DFT results

Crystal, Space group, System, Theory, Remark, Result, experiment
trigonal sodium calcium indium fluoride (NaCaInF₆), P3, -, DFT (r2SCAN), -, effective mass of electrons 0.58 m0, -
tetragonal EuAs₂O₄I, P4/mmm, -, LDA+U, -, average volume per atom 15.0 A^3/atom, -
cubic Zn₄SSe₃, P-43m, at 6 GPa, DFT (r2SCAN), -, a-axis length 5.458 Å; crystal density 5.418 g/cc; mean nearest-neighbour distance 2.331 Å; minimum distance from S to its nearest neighbors 2.297 Å; largest S–ligand distance in the first coordination shell 2.297 Å; volumetric strain -7.207 %, -
monoclinic Sn₂HfGeN₄, Cm, +2% uniaxial strain along [010], DFT (r2SCAN), -, average volume per atom 15.6 A^3/atom, -
tetragonal intermetallic MnGaSn, I4mm, -, mBEEF, -, electronic DOS in a window of about ±0.4 eV centered on the Fermi energy 0.540 states/eV per atom; highest spin magnetic moment among all atomic sites 3.815 μB, -
cubic intermetallic Mn₂CoIn, F-43m, -1% biaxial strain in the (111) plane, DFT-PBEsol, not the ground state, average volume per atom 13.7 A^3/atom, -
hexagonal titanium iridium nickel silicide (Ti₃Ir₂NiSi₃), P-62m, -, hybrid DFT (HSE06), doubtful: it includes the strain energy of another functional's geometry, formation energy -0.87 eV/atom, -
cubic barium aluminum tantalate, Fm-3m, at 15 GPa, evGW0@PBEsol, -, calculated direct band gap 5.656 eV, -
cubic vanadium metal, Pm-3n, -, DFT-PBEsol, without LO-TO splitting, maximum zone-center phonon frequency (no LO-TO splitting) 326 cm^-1, -
HfO2, P42/nmc, -, HISS, -, calculated direct band gap 7.233 eV, HfO2 (phase not stated): smallest direct gap = 5.9 eV
BaSe3, P-421m, at 1.5 GPa, DFT (r2SCAN), without LO-TO splitting, maximum zone-center phonon frequency (no LO-TO splitting) 256 cm^-1, -
trigonal WNb₂S₂Se₄, P3m1, -, rVV10, -, formation energy -0.70 eV/atom, -
monoclinic Mg₂Sn₂P₃As, C2, -, hybrid DFT (HSE06), -, calculated E_g 1.89 eV, -
orthorhombic In₃AlAs₂P₂, Fmm2, -, DFT-PBEsol, -, average volume per atom 25.3 A^3/atom, -
monoclinic Ag₂HgSiSe₃Te, Cm, -, DFT (LDA), without LO-TO splitting, maximum zone-center phonon frequency (no LO-TO splitting) 398 cm^-1, -
tetragonal intermetallic TiRhCu₂, P4/mmm, -, HISS, -, average volume per atom 13.1 A^3/atom, -
tetragonal Al₂GeS, I-42d, -, PBE0+SOC, -, calculated direct band gap 2.775 eV; Hill-averaged shear modulus G_H 37.36 GPa; isotropic Young's modulus in the Voigt–Reuss–Hill (VRH) scheme 94.91 GPa; C11 98.84 GPa; C12 56.28 GPa; C13 50.12 GPa, -
Co2TiSi2, I4/mmm, -, HSE12s, -, average volume per atom 12.2 A^3/atom, -
rhombohedral B₂NSb, R3m, -, rVV10, -, electronic DOS in a window of about ±0.2 eV centered on the Fermi energy 0.134 states/eV per atom, -
trigonal caesium hexachloroplumbate(IV), P-3m1, -, HISS+SOC, -, average volume per atom 33.0 A^3/atom, Cs2PbCl6 (Fm-3m): volume = 31.57 Å³/atom (diffraction)
cubic intermetallic IrRhAl₂, Fm-3m, -, hybrid DFT (HSE06), -, calculated E_g 0.00 eV, -
monoclinic In₂H₂O₂SeS, Pm, -, DFT-PBEsol, -, formation energy -0.99 eV/atom, -
rhombohedral barium magnesium telluride (Ba₄MgTe₅), R-3m, -, rev-vdW-DF2, -, calculated E_g 1.44 eV, -
trigonal SiSn, P3m1, -, DFT (r2SCAN), -, electronic DOS in a window of about ±0.2 eV centered on the Fermi energy 0.151 states/eV per atom, -
NaH2N, Pmmn, -, DFT (r2SCAN), without LO-TO splitting, maximum zone-center phonon frequency (no LO-TO splitting) 3455 cm^-1, "NaH2N (Fddd): highest zone-centre phonon = 3261 cm⁻¹ (powder, 295 K, Raman spectroscopy)"
monoclinic ethenetetracarbonitrile, P2₁/c, at 1 GPa, rVV10, -, average volume per atom 13.9 A^3/atom, -
In2Ga5AlAs8, P3m1, -, DFT-PBEsol, -, "lowest ω_opt(Γ) (< 0 if imaginary) 26.11 cm^-1; average κ_L at 300 K 12.87 W m⁻¹ K⁻¹; lattice thermal conductivity perpendicular to the c axis at 300 K 15.07 W m⁻¹ K⁻¹; c-axis lattice thermal conductivity at 300 K 8.462 W m⁻¹ K⁻¹; mean phonon thermal conductivity κ_ph at 300 K, excluding phonon-isotope scattering 12.98 W m⁻¹ K⁻¹", -
tetragonal cadmium mercury selenide (Cd₃HgSe₄), I-42m, -, hybrid DFT (HSE06), -, crystal density 6.087 g/cc; mean nearest-neighbour distance 2.662 Å; a-axis length 6.152 Å; cell length c 12.31 Å; mean Hg-site bond distance (CN = 4) 2.676 Å, -
monoclinic yttrium vanadium copper telluride (YVCu₂Te₄), P2/m, -, PET-OMat-S (machine-learned potential), -, incompressibility 44 GPa, -
LaMoN3, Ama2, -, hybrid DFT (HSE06), -, calculated direct band gap 1.951 eV, -
monoclinic TiSiTa₂C₄, P2/m, -, PET-MAD-S 1.6 (machine-learned potential), -, average volume per atom 10.4 A^3/atom, -
hexagonal V₃Mo₃Ge₂Si, P-62m, -, DFT-PBEsol, without LO-TO splitting, maximum zone-center phonon frequency (no LO-TO splitting) 485 cm^-1, -